DFT results

sphalerite-type cadmium telluride, uniaxially strained by -1% along [111] by PBE → calculated E_gap 0.57 eV; vs experimental value: unstrained CdTe (zincblende, F-43m): band gap 1.49 eV (298 K, direct)
BiSb3S6, ultrathin sheet by HSE06 → calculated E_gap 1.25 eV
monoclinic HfTi5N6 (C2/m), (010) biaxial strain, ε = -0.8% by RPBE → calculated E_gap 0.00 eV
rhombohedral Ga5AlP2As4 (R3), P = 4 GPa by PBE → calculated E_gap 0.95 eV
monoclinic Y6ScInN8 (P2/m), (001) biaxial strain, ε = -0.5% by PBE → calculated E_gap 0.54 eV
TiSnS4, sheet by revPBE (remark: doubtful: the gap is so narrow that the bands may be crossed or inverted) → calculated E_gap 0.11 eV
MgZn3O4 (Cc) by HSE06@PBE → calculated E_gap 3.15 eV; vs experimental value: Mg0.25Zn0.75O (alloy, wurtzite, P63mc): band gap 3.8 eV (film, 300 K, optical absorption)
příbramite (copper antimony diselenide) (Pnma) by revPBE → calculated E_gap 0.58 eV; vs experimental value: optical gap 1.04 eV (taken as an indirect gap, at an unstated temperature, by diffuse reflectance, on a powder)
tetragonal Fe2Pt3Ni3 (P4mm), (001) biaxial strain, ε = -1% by PBE → calculated E_gap 0.00 eV
NiAs-type MoN (P63/mmc), +4.5% biaxial strain in the (0001) plane by r2SCAN → calculated E_gap 0.00 eV; vs experimental value: unstrained MoN (phase not stated): band gap 0 eV (a metal, no gap)
alpha-silicon nitride, (10-10) biaxial strain, ε = -1.6% by PBE+D3(BJ) → calculated E_gap 4.41 eV; vs experimental value: unstrained Si3N4 (P31c): optical gap 5.6 eV (powder, diffuse reflectance edge)
monoclinic GaAl5N3P3 (Cm), +1% biaxial (001) strain at constant perpendicular cell length by PBE0@PBE → calculated E_gap 1.73 eV
tetragonal silver gallium sulfide, (001) biaxial strain, ε = +1% by PBE0@PBE → calculated E_gap 2.65 eV; vs experimental value: unstrained AgGaS2 (I-42d): band gap 2.7 eV (77 K, photoluminescence excitation)
trigonal NbWS2Te2 (P3m1), uniaxially strained by +1.5% along [11-20] by rev-vdW-DF2 → calculated E_gap 0.00 eV
trigonal Ge7C (P3m1) by optB88-vdW → calculated E_gap 0.00 eV
orthorhombic Ca2Ir2O5 (Pbam), keeping the Ca2Co2O5 lattice by LDA → calculated E_gap 0.00 eV
trigonal Ga6Al2TeSe7 (P3m1), (10-10) biaxial strain, ε = -1% by HSE06@PBE → calculated E_gap 1.03 eV
monoclinic YAlSi2O7 (C2/m), keeping the YScSi2O7 lattice by PBE → calculated E_gap 3.91 eV
orthorhombic InNbTe4 (Imma), keeping the BiNbTe4 lattice by r2SCAN → calculated E_gap 0.00 eV
elpasolite Cs2LiLaCl6 (Fm-3m), +2.25% shear strain between [001] and [110] by r2SCAN → calculated E_gap 5.19 eV
zinc-blende gallium bismuthide by HSEsol → calculated E_gap 0.00 eV
InAlPAs (P3m1) by PBE0 → calculated E_gap 2.26 eV
rhombohedral KO3Br (R3m), -3% biaxial (0001) strain at constant perpendicular cell length by PBE+D3 → calculated E_gap 3.32 eV
rhombohedral yttrium orthoaluminate (YAlO3) (R32), (0001) biaxial strain, ε = -1% by MS2 → calculated E_gap 4.72 eV
4H-gold, uniaxially strained by +0.75% along [0001] by PW91 → calculated E_gap 0.00 eV; vs experimental value: unstrained Au (phase not stated): band gap 0 eV (a metal, no gap)
monoclinic CdGaS2Cl (P2/m) by GW (G0W0@PBEsol) → calculated E_gap 1.63 eV
monoclinic Pb4S2SeTe (Pm) by r2SCAN → calculated E_gap 0.53 eV
SrPbSn2O6 (Amm2), -1.5% uniaxial strain along [010] by PBE → calculated E_gap 1.43 eV
monoclinic TlAlH4 (C2/c) by r2SCAN0 → calculated E_gap 2.75 eV
WS2 (P63/mmc) by GFN1-xTB (tight binding) → calculated E_gap 1.85 eV; vs experimental value: band gap 1.35 eV (2H, bulk)
rhombohedral ordered In1.5Al0.5O3 (R3) by LDA → calculated E_gap 1.47 eV
tetragonal Pb2Sn2TeSSe2 (P4/mmm), +1.5% biaxial (100) strain at constant perpendicular cell length by optB88-vdW → calculated E_gap 0.00 eV